| compound | symmetry | case | experiment | theory | remark | result |
|---|---|---|---|---|---|---|
| MoReSn2S8 | #156 | +1.2% [11-20] uniaxial strain | - | PBE+D3(BJ) | - | volume 19.7 Å³ per atom |
| TaVH | Cm | - | - | PBE | - | density of states within about 0.2 eV of the Fermi level 0.623 states/eV per atom; mean Fermi velocity 4.444 10⁵ m/s |
| GeSiN2O | Cm | - | - | LDA | - | electron effective mass 0.59 electron masses |
| Pd2Si | #194 | - | - | PBE | - | density of states within about 0.2 eV of the Fermi level 0.465 states/eV per atom |
| Cd2SiO4 | #122 | - | - | PET-OMat-S (machine-learned potential) | - | volume 14.4 Å³ per atom |
| GePbCSn | #160 | - | - | PBEsol | - | formation energy 0.74 eV per atom |
| SnZnSe2 | #166 | - | - | PBEsol | - | lowest optical phonon at the zone centre (negative if imaginary) 27.48 cm⁻¹ |
| cubic CsPbF3 | Pm-3m | +1% uniaxial strain along [111] | - | mBJ | - | calculated smallest direct gap 3.552 eV |
| SnGeTe2 | P4/nmm | - | - | r²SCAN | doubtful | density of states within about 0.2 eV of the Fermi level 0.395 states/eV per atom |
| Cu2ZnSnS4 | #82 | -1.5% [001] uniaxial strain | unstrained Cu2ZnSnS4 (kesterite, I-4): a = 5.424, c = 10.861 Å; unstrained Cu2ZnSnS4 (tetragonal, I-4): density 4.49 g/cm³ | PBEsol | - | lattice constant a 5.408 Å; lattice constant c 10.60 Å; density 4.707 g/cm³; mean distance to the nearest neighbour 2.300 Å; shortest distance from Cu to its first shell of neighbours 2.272 Å; longest distance from Cu to its first shell of neighbours 2.274 Å |
| CsLaS2 | R-3m | +3% biaxial strain in the (0001) plane | - | PBE | - | volume 34.4 Å³ per atom |
| ScInAl2O6 | #164 | - | - | PBEsol | without LO-TO splitting | highest zone-center phonon 774 cm⁻¹ |
| LiFeC2O6 | #155 | -0.75% [0001] uniaxial strain | - | PBE+U | - | largest spin moment on one atom 4.219 μB |
| Ru2GeSi | #4 | - | - | PBEsol | - | volume 13.5 Å³ per atom |
| NaLiMn2O4 | #10 | - | - | PBE | - | volume 10.5 Å³ per atom |
| Li2AgGe | #166 | under an applied pressure of 3 GPa | Li2AgGe (R-3m) at ambient pressure: volume 15.20 Å³/atom (150 K, diffraction) | PBE | - | volume 14.8 Å³ per atom |
| Zr3Si3N8 | #174 | biaxially strained by -0.8% in the (0001) plane | - | PBE | - | strain normal to the (0001) plane 0.438 % |
| V4AuO10 | C2/m | - | - | PBE+U | - | volume 12.3 Å³ per atom |
| ZnCdCl4 | - | two-dimensional structure | - | HSE06 | - | electron affinity 3.06 eV |
| ThRu3Si2 | P6/mmm | - | - | PET-OMat-S (machine-learned potential) | without LO-TO splitting | highest zone-center phonon 426 cm⁻¹ |
| SiC3O8 | #156 | - | - | PBE | - | formation energy -1.08 eV per atom |
| HfNbCN | #160 | +1.5% [1-100] uniaxial strain | - | TPSS | - | density of states within about 0.2 eV of the Fermi level 0.337 states/eV per atom; mean Fermi velocity 6.631 10⁵ m/s |
| Zn4SnGeSi2N8 | #1 | -3% [100] uniaxial strain | - | PBE | - | electron effective mass 0.23 electron masses |
| Na2PbSn | P63/mmc | - | - | PBEsol | - | formation energy -0.13 eV per atom |
| CuNi4GaSe8 | #216 | biaxially strained by -0.75% in the (110) plane | - | PBEsol | - | density 6.527 g/cm³; mean distance to the nearest neighbour 2.386 Å; shortest distance from Cu to its first shell of neighbours 2.375 Å; longest distance from Cu to its first shell of neighbours 2.380 Å |
| Sr2NbTiO6 | #123 | biaxially strained by +3% in the (110) plane | - | PBEsol | - | energy relative to the unstrained cell 21.56 meV/atom; mean in-plane stress, positive in tension 9.075 GPa |
| BiScO3 | R3m | - | - | HSE06 | - | calculated smallest direct gap 4.612 eV |
| HgZnSn2O6 | #146 | biaxially strained by +2.4% in the (0001) plane | - | optB88-vdW | - | energy relative to the unstrained cell 13.35 meV/atom; mean in-plane stress, positive in tension 6.677 GPa |
| InGaSe2 | - | two-dimensional structure, fixed InGaS2 cell | - | PBEsol | doubtful | electron affinity 3.59 eV |
| TiVO4 | #7 | applied [001]–[010] shear of +2.25% | - | PBEsol | - | calculated band gap 0.00 eV |
| laitakarite (Bi4Se3) | - | - | - | rev-vdW-DF2 | - | calculated band gap 0.00 eV |
| Ga2AlP2As | #156 | - | - | PBEsol | doubtful: it includes the strain energy of another functional's geometry | formation energy -0.40 eV per atom |